DFT results

## Co2AlSi in P4/mmm
HSE06 results
total magnetic moment per atom: 0.4 μB per atom

## intermetallic Ti5Mo in P-1
HSE06 results
computed energy gap: 0.0 eV

## intermetallic Sc2Mn3Ir in R-3m
AM05 results
remark: doubtful
total magnetic moment per atom: 0.2 μB per atom

## intermetallic HfIrRhNi in Pmmm
SevenNet-l3i5 (machine-learned potential) results
lowest optical phonon frequency at Γ (imaginary shown as negative): 102.7 cm-1

## ZnAg2SiSTe3 in Cm
PET-OMAD-S (machine-learned potential) results
remark: without LO-TO splitting
maximum zone-center phonon frequency (no LO-TO splitting): 434 cm-1

## Cd2SiS4 in I-42m, +1% uniaxial strain along [100]
r2SCANh results
computed energy gap: 3.2 eV

## delafossite InAgO2 in R-3m
HSE06 results
computed energy gap: 1.7 eV
experiment: optical gap 2.1 eV (from a Tauc plot, at an unstated temperature, by diffuse reflectance, on a powder)

## ordered Sc0.5Ga0.5N in Cm
PBEsol results
remark: without LO-TO splitting
maximum zone-center phonon frequency (no LO-TO splitting): 696 cm-1

## Ba2ZrNbO6 (barium zirconium niobium oxide) in Fm-3m
r2SCAN results
Hill-averaged Poisson ratio: 0.270
longitudinal wave speed cL in a polycrystal: 6.829 km/s
polycrystalline transverse sound velocity: 3.832 km/s
Debye temperature from elastic constants: 523.0 K

## Ga5N3PAs in Imm2
r2SCAN results
density of states N(E) averaged over approximately EF ± 0.2 eV: 0.058 states/eV per atom

## NbO (niobium oxide) in Pm-3m, +2% biaxial strain in the (110) plane
HSEsol+SOC results
density of states N(E) averaged over approximately EF ± 0.2 eV: 0.247 states/eV per atom
strain energy Es: 16.28 meV/atom
mean in-plane normal stress in the tension-positive convention: 10.39 GPa

## BaLuTe2 (barium lutetium telluride) in R-3m
r2SCAN results
phonon-limited in-plane resistivity ρab at 300 K: 24.39 μΩ-cm
phonon contribution to the c-axis resistivity at 300 K: 29.95 μΩ-cm
electron-phonon coupling strength λ: 0.287
electron mean free path λ (300 K): 8.785 nm